Computed values

* Sb2Se3 (space group Pnma), 2D sheet, 2-layer-thick film: PBE+D3(BJ) IP 4.96 eV; vs expt.: Sb2Se3 (orthorhombic, Pbnm setting, Pnma): ionisation energy 5.13 eV ((100) face, XPS valence band edge and secondary electron cut-off)
* InS (space group P6_3/mmc): PBE+D3(BJ) lattice constant a 3.869 angstrom, lattice parameter c 16.12 angstrom, ρ_calc 4.667 g/cc, mean distance to the closest neighbouring atom 2.528 angstrom, mean interlayer spacing ⟨d⟩ 8.062 angstrom; vs expt.: InS (Pnnm): density 5.18 g/cm³
* Ni3Zn2Sn2 (space group C2/m): PET-OMat-S (machine-learned potential) Hill-averaged shear modulus GH 27.20 GPa, VRH Young's modulus 74.59 GPa
* Ga2AlN2P (space group Cm), neutral P-on-Al antisite (3-fold site), 24-atom cell: PBEsol average outward displacement of the defect's nearest neighbors 0.268 angstrom, maximum atomic displacement in the host lattice 1.178 angstrom
* Fe3PdN (space group Pm-3m): PBE average DOS within approximately ±0.4 eV of the Fermi level 0.906 states/eV per atom, spin polarisation of the electronic states near the Fermi level -53.45 %, maximum local spin moment 2.515 μ_B
* HfZrRu2Sb2 (space group R3m): PBEsol formation energy per atom -0.54 eV/atom
* Pt5NiSi3 (space group Amm2): PBEsol average DOS within approximately ±0.2 eV of the Fermi level 0.219 states/eV per atom, Hill-averaged shear modulus GH 46.95 GPa, VRH Young's modulus 131.9 GPa, Poisson's ratio from the Hill-averaged bulk and shear moduli 0.405, longitudinal wave velocity of the polycrystalline aggregate 4.459 km/s, transverse acoustic velocity vT in polycrystalline form 1.781 km/s
* TiMn2Sn (space group Ama2): MACE-MPA-0 (machine-learned potential) bulk modulus B 77 GPa
* (010) Ca2AgSi surface (space group Amm2), film thickness 5.9 Å: PBE average DOS within approximately ±0.2 eV of the Fermi level 0.711 states/eV per atom
* monoclinic Ga2S3 (space group Cc), S-site Br (site 3 of 3), 1 out of 18: PBE substitutional energy 0.95 eV
* TaNb3Co8 (space group R3m): PBE+rVV10L average DOS within approximately ±0.4 eV of the Fermi level 1.487 states/eV per atom
* GeSb2Se4 (space group R3m), Br substituting for Se (next to 3 Ge), 1 in 16: rev-vdW-DF2 lattice constant a 4.046 angstrom, lattice parameter c 39.17 angstrom, ⟨dNN⟩ (dopant site, 3-fold coordination) 2.856 angstrom, atomic volume change ΔΩ/Ω0 1.836 %
* sellaite (MgF2), (001) face, film thickness 7.7 Å: WC conduction band minimum below the vacuum level 1.76 eV
* CuAlW2O8 (space group C2/c): PET-MAD-S 1.6 (machine-learned potential) Debye temperature from elastic constants 435.1 K
* GaSc2Al3N6 (space group Amm2), N-site C (site 4 of 6), 1 out of 12: PBE (remark: doubtful: it includes the strain energy of another functional's geometry) substitutional energy 3.66 eV
* Ga4Al3As6Sb (space group I-4m2): PBEsol+D3(BJ) calculated largest gap near EF 0.892 eV, calculated gap between the highest occupied and lowest unoccupied levels 0.892 eV